At the DFT-r2SCAN level, the tetragonal HfZr2N3 (001) surface (I4/mmm, No. 139) (6.9 Å film) shows a density of states N(E) averaged over approximately EF ± 0.2 eV of 0.322 states/eV per atom. At the PET-OMat-S+D3(BJ) (machine-learned potential) level, monoclinic Sb4Se3Te3 (Pm, No. 6) (remark: without LO-TO splitting) shows a highest optical phonon frequency at Γ of 204 1/cm. At the DFT-PBEsol level, the (10-10) surface of MnBi (P63/mmc) (7.3 Å film) shows a mean nearest-neighbor separation of 2.742 angstrom, a slab thickness between the outermost nuclei of 6.118 angstrom and a separation of the closest pair of atoms of 2.689 angstrom. At the rev-vdW-DF2 level, the trigonal PdTeSe (11-20) surface (P3m1, No. 156) (7.8 Å film) shows an E_vac − EF of 4.9 eV. At the HSE06@PBE level, the α-lithium gallate (11-20) surface (R-3m, No. 166) (8.7 Å film) shows an EA of 3.0 eV. According to PET-OMAD-S (machine-learned potential), the chalcopyrite silver gallium sulfide (110) surface (8.0 Å film) has a surface energy of 0.4 J/m². According to MACE-MPA-0 (machine-learned potential), a Cd-on-Zn substitution (Cd_Zn) (site 2 of 2) in orthorhombic MgZn3Te4 (Pmm2, No. 25) (1 in 12) has a substitution energy E_sub of 0.1 eV. At the WC level, the CuPt-ordered GaAlAs2 (11-20) surface (R3m, No. 160) (6.1 Å film) shows an E_vac − E_VBM of 5.1 eV. At the DFT-PBEsol level, orthorhombic Hf2Zr2TaNbN6 (Amm2, No. 38) shows a volume of 11 Å³/atom. According to PET-OMat-S (machine-learned potential), Li4Mg3Bi (Im-3m) has a ΔHf of -0.2 eV atom⁻¹. According to DFT-r2SCAN, a two-dimensional structure of Sn2SeS3 has an E_vac − E_VBM of 6.8 eV. At the DFT-PBE level, a neutral Zr vacancy defect (Vac_Zr) in tetragonal barium zirconate (I4/mcm, No. 140) (30-atom cell) shows an average outward movement of the atoms coordinating the defect site of 0.097 angstrom and a largest displacement of a host atom of 0.144 angstrom. At the DFT-r2SCAN level, the (111) surface of Mg3P2 (Pn-3m) (10.4 Å film) shows an EA of 2.5 eV. According to DFT-PBE, the orthorhombic HfReS2Te2 (110) surface (Imm2, No. 44) (5.3 Å film) has an E_vac − E_VBM of 5.1 eV. According to DFT-PBEsol, wurtzite SiGe (P6_3mc, No. 186) has a lattice constant a of 3.912 angstrom and a lattice parameter c of 6.463 angstrom. At the DFT-PBEsol level, the orthorhombic lanthanum lutetium oxide (001) surface (Pnma, No. 62) (5.8 Å film) shows a surface energy of 1.2 J/m². At the DFT-PBE level, a Sn-on-In substitution (Sn_In) in hexagonal In2MnFeO6 (P-6m2, No. 187) (1 in 6) (remark: not the ground state) shows a lattice constant a of 3.380 angstrom, a lattice parameter c of 12.27 angstrom, an avg. dopant–NN distance (6 neighbors) of 2.132 angstrom and a ΔV_atom/V_atom of 0.218 %. According to MACE-MPA-0 (machine-learned potential), a neutral Mn vacancy in L12 MnNi3 (Pm-3m) (32-atom cell, Ni-rich) has a defect formation enthalpy ΔHf of 1.6 eV. At the DFT-PBEsol level, Ga substituting for Sn in a sheet of HfSnMoS6 (1 in 4) (remark: doubtful) shows a total spin moment per cell of 1 Bohr magnetons and a largest atomic spin magnetic moment of 0.884 Bohr magnetons. According to DFT-PBE, the wurtzite aluminum nitride (11-20) surface (P6_3mc, No. 186) (9.4 Å film) has a surface energy of 2.2 J/m². At the DFT-PBE level, the orthorhombic In2GaPAs2 (100) surface (Imm2, No. 44) (6.3 Å film) shows an EA of 4.5 eV. According to PBE0@PBE, the monoclinic zirconium disulfide (010) surface (P2_1/c, No. 14) (6.3 Å film) has a calculated direct band gap of 2.757 eV. At the DFT-r2SCAN level, monoclinic molybdenum sulfide selenide (C2/m, No. 12) (remark: doubtful: it includes the strain energy of another functional's geometry) shows a ΔHf of -0.9 eV atom⁻¹. According to rev-vdW-DF2, rock-salt ZrC (Fm-3m) has a density of states N(E) averaged over approximately EF ± 0.4 eV of 0.155 states/eV per atom. At the DFT-PBEsol level, the monoclinic InGa3P2As2 (010) surface (Cm, No. 8) (10.0 Å film) shows an EA of 4.3 eV. According to DFT-PBEsol, a (100)-oriented film of W2Ga5 (about 14 Å thick, with Al for the outermost Ga) has an E_vac − EF of 4.6 eV. According to DFT (LDA), a neutral In vacancy defect (Vac_In) in hexagonal InGaSe2 (P-6m2, No. 187) (32-atom cell) (remark: doubtful) has a total spin moment per cell of 0.499 Bohr magnetons and a largest atomic spin magnetic moment of 0.042 Bohr magnetons. According to HSEsol, the alpha-germanium telluride (11-20) surface (22.9 Å film) has a calculated band gap of 0.7 eV. Experiment gives bulk GeTe (distorted rock salt, R3m) a band gap of 0.6 eV. At the DFT-PBE level, cubic FeIrAl2 (Fm-3m, No. 225) shows a largest atomic spin magnetic moment of 0.296 Bohr magnetons. According to rVV10, a two-dimensional structure of orthorhombic TiSnSe4 (Pmn2_1, No. 31) (2 layers) has an E_vac − EF of 5.9 eV. According to r2SCAN+D4, a neutral N vacancy defect (Vac_N) in zinc-blende indium nitride (32-atom cell, N-rich) (remark: doubtful: it includes the strain energy of another functional's geometry) has a defect formation enthalpy ΔHf of 1.9 eV. At the vdW-DF-C09 level, trigonal Cs3SnPb2Br9 (P-3m1, No. 164) shows a harmonic average of the effective mass of holes over crystal directions of 0.088 m_e and a highest Γ-point phonon frequency of the simulation cell of 192.3 1/cm.